Simulation summary

compound  symmetry  system  functional  remark  result  experimental value
CdGeSe$_2$  P-6m2, No. 187  -  r²SCAN+rVV10  -  formation energy -0.2 eV/atom  -
ordered Sn$_{0.5}$Ge$_{0.5}$  P3m1, No. 156  -  DFT-PBEsol  -  volume 29 Å³/atom  -
SrCs$_3$  Pm-3m, No. 221  -  MACE-MPA-0 (machine-learned potential)  -  volume 96 Å³/atom  -
Pt2PdNiSi4  Pm  +2% biaxial strain in the (001) plane  DFT-PBE  -  density of states within about 0.2 eV of the Fermi level 0.242 states/eV per atom  -
PbTaCSn  R3m, No. 160  -  rev-vdW-DF2  -  calculated band gap 0.0 eV  -
In2O2Te  I4/mmm  -  MACE-MPA-0 (machine-learned potential)  -  volume 18 Å³/atom  -
fluorite CaF$_2$  -  (111) in-plane biaxial strain of -0.5%  AM05  -  volume 13 Å³/atom  unstrained CaF2 (Fm-3m): volume 13.59 Å³/atom (diffraction)
Ga$_2$InP$_2$Sb  Imm2, No. 44  -  DFT-PBE  without LO-TO splitting  highest zone-center phonon frequency 340 cm-1  -
NiMoSi$_2$  Pmn2$_1$, No. 31  -  PET-OMat-S (machine-learned potential)  -  lowest optical phonon at the zone centre (negative if imaginary) 125.4 cm⁻¹  -
CoTiLa$_2$O$_6$  Fm-3m, No. 225  -  DFT-PBEsol  -  net magnetic moment 0.1 μB/atom  -
BiSbTe$_3$  -  atomically thin sheet, biaxially strained in plane by +1.5%  PBEsol+D3  doubtful  ionization energy 5.2 eV  -
NbPBr  P-6m2, No. 187  -  DFT (LDA)  without LO-TO splitting  highest zone-center phonon frequency 306 cm-1  -
LiFeAs  P4/nmm  -  DFT-PBE  -  net magnetic moment 0.0 μB/atom  -
VNb$_2$N$_3$  Cm, No. 8  ε_[001] = +2%, uniaxial  CHGNet 0.3.0 (machine-learned potential)  -  energy relative to the unstrained cell 1.552 meV/atom; uniaxial stress, positive in tension 2.389 GPa  -
NiPdCoMn  Pmmm, No. 47  (001) in-plane biaxial strain of +1%  DFT-PBEsol  -  volume 12 Å³/atom  -
cubic SrHfO3  Pm-3m  at 4.5 GPa  rVV10  -  bulk modulus 181 GPa  -
cubic perovskite ZrCaO$_3$  -  -  DFT-PBEsol  -  shear modulus (Hill average) 87.42 GPa; Young's modulus (Hill average) 223.2 GPa; elastic constant C11 353.9 GPa; elastic constant C12 72.88 GPa; elastic constant C44 63.01 GPa  ZrCaO3 (Pnma): Young's modulus 180 GPa (ceramic)
MgGeN$_2$  R-3m, No. 166  -  DFT-r2SCAN  -  mean electronic relative permittivity 5.781; long-wavelength refractive index (mean over directions) 2.404; birefringence (extraordinary less ordinary index) -0.196  -
AlCoMnSi  F-43m, No. 216  uniaxially strained by +1.5% along [111], zero transverse strain  DFT-r2SCAN  doubtful  density of states within about 0.2 eV of the Fermi level 0.624 states/eV per atom  -
MoRu2Ir2Al4  P3m1  -  DFT (LDA)  -  density of states within about 0.2 eV of the Fermi level 0.745 states/eV per atom  -
AlPtRhFe  Pmmm, No. 47  ε_[010] = +3%, uniaxial  LAK  -  net magnetic moment 1.0 μB/atom  -
SnS$_2$  I-42d, No. 122  -  DFT (LDA)  doubtful: it includes the strain energy of another functional's geometry  formation energy -0.4 eV/atom  SnS2 (P-3m1): formation enthalpy -154 kJ/mol, or -0.532 eV/atom (298 K)
SnCoNb half-Heusler  -  (001) in-plane biaxial strain of -1.5%  DFT-PBEsol  -  lowest optical phonon at the zone centre (negative if imaginary) 205.3 cm⁻¹  -
wurtzite InSb  -  +1.5% [0001]/[11-20] shear strain  DFT-PBEsol  without LO-TO splitting  highest zone-center phonon frequency 175 cm-1  unstrained InSb (zinc blende, F-43m): highest zone-centre phonon 180 cm⁻¹ (Raman spectroscopy)
Mo$_2$RuSi$_6$  P-3m1, No. 164  using the RuCo$_2$Si$_6$ cell parameters  DFT-r2SCAN  -  mean distance to the nearest neighbour 2.307 Å; mean distance from the Mo site to its 8 nearest neighbours 2.383 Å  -
VTaO4  Pnc2  -  PBEsol+U  -  largest spin moment on one atom 1.872 μB  -
W$_2$FeMnO$_8$  C2/m, No. 12  -  DFT-r2SCAN  -  net magnetic moment 0.8 μB/atom  -
W2BSi  P-6m2  -  DFT-PBEsol  -  formation energy -0.1 eV/atom  -
InBAsSb  Pmm2, No. 25  (001) in-plane biaxial strain of +1%  DFT-PBEsol  -  density of states within about 0.2 eV of the Fermi level 0.384 states/eV per atom; mean Fermi velocity 6.900 10⁵ m/s; energy relative to the unstrained cell 1.088 meV/atom; mean in-plane stress, positive in tension 0.531 GPa  -
ordered Cd$_{0.625}$Hg$_{0.375}$Te  Pm, No. 6  (010) in-plane biaxial strain of -3%  Stillinger-Weber (force field)  -  volume 33 Å³/atom  -
CaIrO3-type Ga$_2$O$_3$  Cmcm, No. 63  -  MACE-MPA-0 (machine-learned potential)  -  energy relative to the R-3c structure 238.0 meV/atom  -
FeRb$_3$O$_3$  C2/m, No. 12  -  DFT-r2SCAN  -  net magnetic moment 0.0 μB/atom  -